Within r2SCAN, YAu2 (I4/mmm, no. 139) is found to have a ΔHf of -0.93 eV/atom. Measurements on it find a formation enthalpy of -253.8 kJ/mol (high-temperature direct synthesis calorimetry). Within HSE06, LiBe2GaS4 (I-4, no. 82) is found to have a calculated band-gap energy of 4.11 eV. ordered SrHf0.5Zr0.5O3 (P2_1/c, no. 14) was studied in HSE06 (remark: without LO-TO splitting), where its highest Γ-point phonon frequency equals 808 cm⁻¹. CaNbO3 (Imma) was studied in r2SCAN (remark: the magnetic order is undecided), where its net magnetic moment μ equals 0.03 μ_B/atom. Ba2MgReO6 (Fm-3m) was studied in r2SCAN, where its lowest plasma energy ħω_p over all polarisations equals 1.44 eV, its solar-weighted absorptance of a planar surface equals 81 %, its luminous transmittance in daylight (200 nm film) equals 64 %, its spectral reflectance at 633 nm equals 13 %, its plasmonic figure of merit −ε′/ε″ at 633 nm equals 0.00 and its ΔR between polarizations at 633 nm equals 0 points. Within r2SCAN+rVV10, LiBi2 (P4/mmm, no. 123) is found to have a mass per unit volume of 8.75 g cm⁻³, a cohesion energy of 2.48 eV/atom and a density of states at the Fermi level of 0.359 per eV per atom. Tl2CaZrS4 (C2/c, no. 15) was studied in HSE06, where its calculated band-gap energy equals 1.85 eV. Zr6OsSb2 (P-62m, no. 189) was studied in r2SCAN, where its atomic volume equals 21.9 Å³/atom.